Simulation summary

trigonal cupric telluride (P3m1, No. 156) by r2SCAN+D4 -> formation energy 0.0 eV/atom; vs observed: CuTe (Pmmn): formation enthalpy = -23.6 kJ/mol (powder, 298 K, emf)
K2Ti4O9 (P-3c1) by r2SCAN+rVV10 -> formation energy -3.1 eV/atom
orthorhombic K₁₂Ir₄O₁₇ (Pmm2, No. 25) by DFT-r2SCAN -> formation energy -1.4 eV/atom
NaH (Fm-3m) by r2SCAN+rVV10 -> formation energy -0.3 eV/atom; vs observed: formation enthalpy = -13.6 kcal/mol, or -0.295 eV/atom (298 K)